formula	space group	system	theory	remark	result	experiment
monoclinic Al3As3N8	#6	-	PET-OMat-S (machine-learned potential)	-	lowest zone-center optical phonon frequency (negative if imaginary) 94.26 cm⁻¹	-
tetragonal iron	#139	uniaxial strain ∥ [100]: -0.8%	GGA-PBE	-	density of electronic states g(E) within roughly 0.4 eV on either side of the Fermi level 1.261 states/eV per atom; maximum local spin moment 1.563 μ_B; strain energy per atom 1.111 meV per atom; axial stress under uniaxial loading (tensile positive) -4.230 GPa	unstrained Fe (γ (fcc)): ordered moment 0.7 μB (for Fe, precipitates in fcc copper, 1.5-4.6 K, neutron diffraction)
matlockite-type SrFCl	P4/nmm	+2.4% biaxial strain in the (001) plane, other dimensions held	GGA-PBEsol	doubtful	harmonic average of the effective mass of holes over crystal directions 1.560 mₑ	-
NbRu	P4/mmm	at 3 GPa	GGA-PBEsol	-	change in cell volume -1.119 %	-
orthorhombic Ga3Al2Sb2As3	#44	-	GGA-PBE	-	CBM effective mass 0.03 mₑ	-
vanadium diselenide	-	ultrathin sheet	GGA-PBEsol	-	unit-cell parameter a 3.261 angstrom; average nearest-neighbor distance ⟨dNN⟩ 2.457 angstrom; z_max − z_min of the atomic positions 3.157 angstrom; shortest V–neighbor distance in the first coordination shell 2.457 angstrom; maximum first-shell bond length around vanadium 2.457 angstrom	-
orthorhombic ZrTi2VSi4	#25	P = 16 GPa	r²SCAN	-	density of electronic states g(E) within roughly 0.2 eV on either side of the Fermi level 0.554 states/eV per atom	-
monoclinic selenium disulfide	#5	(010) biaxial strain, ε∥ = +2%, ε⊥ = 0	PBE0	-	theoretical band-gap energy 2.7 eV	-
SbB2N3	P3m1	-	rev-vdW-DF2	-	formation energy 0.0 eV/atom	-
monoclinic MgCdZn4O6	#8	-2.4% strain along [010], no Poisson relaxation	PBE+D3(BJ)	-	harmonic average of the effective mass of holes over crystal directions 0.477 mₑ	-
hexagonal CaFCl	#194	uniaxial strain ∥ [1-100]: +1.5%	GGA-PBE	-	theoretical minimum direct energy gap 5.544 eV	-
orthorhombic Hf3Ni2Si3	#63	-	r²SCAN	-	V/N 15 Å3/atom	volume 15.35 Å³/atom (diffraction)